First-principles data

Co3Nb [P6_3mc] / vdW-DF2 / average volume per atom 13 Å³ per atom
tetragonal SrC2 / PET-MAD (a learned potential that was trained on r²SCAN), at its own relaxed structure and not DFT's / average volume per atom 19 Å³ per atom [expt.: volume 19.09 Å³/atom (diffraction)]
orthorhombic PtSi [Pnma] / rVV10 / average volume per atom 16 Å³ per atom [expt.: volume 14.79 Å³/atom (diffraction)]
Zn2PN3 [Cmc2_1] / PBE+D3 / average volume per atom 10 Å³ per atom
Ti4O7 [P-1] / vdW-DF-cx / average volume per atom 10 Å³ per atom [expt.: volume 10.60 Å³/atom (diffraction)]
BiAgP2Se6 [R-3] / DFT-HSE06 / average volume per atom 29 Å³ per atom [expt.: volume 25.30 Å³/atom (293 K, diffraction)]
ilmenite TiFeO3 / PBEsol, at 300 K with vibrations, on the crystal relaxed again in that / average volume per atom 10 Å³ per atom [expt.: volume 10.53 Å³/atom (diffraction)]
AuHf2 [I4/mmm] / vdW-DF-cx / average volume per atom 20 Å³ per atom [expt.: volume 20.19 Å³/atom (diffraction)]
C15 Fe2Lu [Fd-3m] / PBE0 / average volume per atom 17 Å³ per atom
o-MnTbO3 / optB86b-vdW / average volume per atom 11 Å³ per atom [expt.: volume 11.49 Å³/atom (diffraction)]
C15 Co2Hf [Fd-3m] / revPBE+D3 / average volume per atom 13 Å³ per atom [expt.: volume 13.68 Å³/atom (diffraction)]
cubanite (Fe2CuS3) [Pnma] / revPBE / average volume per atom 19 Å³ per atom [expt.: volume 18.68 Å³/atom (diffraction)]
β-Ga2Se3 [Cc] / DFT-PBE / average volume per atom 26 Å³ per atom [expt.: volume 24.56 Å³/atom (diffraction)]
InI [Cmcm] / PBE0 / average volume per atom 39 Å³ per atom [expt.: volume 37.35 Å³/atom (diffraction)]
rock-salt TaC [Fm-3m] / PET-OMat (a learned potential that was trained on PBE), at its own relaxed structure and not DFT's / average volume per atom 11 Å³ per atom [expt.: volume 11.04 Å³/atom (diffraction)]
BaB6 [Pm-3m] / revTPSS / average volume per atom 11 Å³ per atom [expt.: volume 11.11 Å³/atom (diffraction)]